[r2SCAN+D3(BJ)] In₂SeS (space group P6₃mc), N_S, 1 of 8 replaced: net magnetic moment of the simulation cell (spin only) = 1 μ_B, highest spin magnetic moment among all atomic sites = 0.509 μ_B
[Stillinger-Weber (force field)] Hg₈SSeTe₆ (space group Pmm2): Debye temperature from elastic wave velocities = 143.5 K
[PBE] PtAsBr (space group P3m1), 2D sheet, 4L (remark: doubtful: so small a gap may close between the k-points): theoretical E_g = 0.05 eV
[PBE] TiMoNH (112̄0) (space group R3m), film 4.4 angstroms in thickness: work function Φ = 3.40 eV
[PBE] Sr₂HfRuO₆ (space group I4/m) (remark: doubtful: it includes the strain energy of another functional's geometry): formation energy per atom = -2.51 eV/atom
[LDA] monoclinic GaAlO3 (space group C2/m), (100) surface, 5.8 Å film: valence band maximum below the vacuum level = 7.17 eV
[PBEsol] HfZrSi₂O₈ (space group I4̄m2), Ge_Si (site 2 of 2), 1 of 8 replaced: lattice parameter a = 6.611 Å, cell parameter along the c axis = 6.007 Å, average nearest-neighbor distance at the 4-coordinate dopant site = 1.738 Å, ΔV/V (per-atom volumes) = 0.951 %
[PBE] Ge3Si5 (space group Amm2), neutral H interstitial, 32-atom cell: theoretical largest energy gap near the Fermi level = 0.233 eV, theoretical occupied-unoccupied gap = 0.000 eV
[HSEsol] Pd₂TeSe₃ (space group P2₁), 2D sheet, 1-layer (remark: doubtful): valence band maximum below the vacuum level = 5.88 eV
[PET-OMAD-S (machine-learned potential)] Ti₂Pt₂AlAs (100) (space group Pmn2₁), film 5.8 angstroms in thickness (remark: doubtful: the cells may differ in a second way, such as a distortion that only some of them made, so their differences needn't come from the stated change): surface energy σ = 1.69 J m⁻²
[PBEsol] AlIn₂GaTe₂Se₂ (space group C2): V/N = 26.9 A^3/atom
[optB88-vdW] WMoN₂ (100) (space group Imm2), film 4.3 angstroms in thickness: work function Φ = 4.58 eV
[PBE] Bi₂O₂Se (space group I4/mmm): theoretical E_g^dir = 1.333 eV
[LDA] CsCaH3 (space group R-3m), neutral Ca vacancy, under -1% of biaxial strain in the (111) plane (on the ordered crystal's own axes), 45-atom cell: mean outward relaxation of the nearest neighbours around the defect = 0.122 Å, largest atomic shift in the host crystal = 0.166 Å
[r2SCAN+D3(BJ)] GaS (space group R3̄m): lattice parameter a = 3.587 Å, cell parameter along the c axis = 23.22 Å; vs measured: a = 3.605, c = 23.45 Å (3-layer polytype, powder X-ray diffraction)
[PBE] L10 PtZn: D(E) averaged from about 0.2 eV below to about 0.2 eV above E_F = 0.228 states/eV per atom, Fermi velocity averaged over the Fermi surface = 11.00 10⁵ m/s
[SevenNet-0 (machine-learned potential)] Y₂ScAlN₄ (space group P2/m), neutral Al_Y (site 1 of 2), 32-atom simulation cell, with respect to the elemental phases: formation energy = 1.56 eV
[PET-OMat-S+D3(BJ) (machine-learned potential)] layered hexagonal AlN: V/N = 9.7 A^3/atom; vs measured: AlN (P63mc): volume = 10.43 Å³/atom (diffraction)
[PBEsol] SrRu₂As₂ (100) (space group I4/mmm), film 6.2 angstroms in thickness: work function Φ = 4.01 eV
[PBE] InAlGa2 (space group Pmmm): V/N = 20.5 A^3/atom
[PBEsol] La5YO9 (space group Cm), F substituting for O (site 1 of 9), 1 in 18: net magnetic moment of the simulation cell (spin only) = 1 μ_B, highest spin magnetic moment among all atomic sites = 0.034 μ_B
[LDA] L11 NiCu, neutral v_Cu, 32 atoms/cell (remark: doubtful): D(E) averaged from about 0.4 eV below to about 0.4 eV above E_F = 0.992 states/eV per atom
[PW91] SnSiO4 (space group Pc), N substituting for O (site 3 of 4), 6.25% N: net magnetic moment of the simulation cell (spin only) = 1 μ_B, highest spin magnetic moment among all atomic sites = 0.310 μ_B
[LDA] SbTaSe₄ (space group Cm), 2D sheet, 2L: work function Φ = 5.66 eV